C15 CaAl2 / PET-OMAD-S (machine-learned potential) / volume per atom 21 Å^3/atom [experiment: volume 21.49 Å³/atom (diffraction)]